Crystal & Space group & Theory & Atomic volume [Å3/atom] & experiment \\
\hline
CoLi5N3 & C2/m & r2SCAN & 9.0 & - \\
Al2Sr3P4 & C2/c & r2SCAN & 24.9 & - \\
NbRhBa2O6 & Fm-3m & HSE06 & 13.1 & - \\
cubic barium tin oxide & Pm-3m & PBEsol & 14.0 & volume = 13.87 Å³/atom (diffraction) \\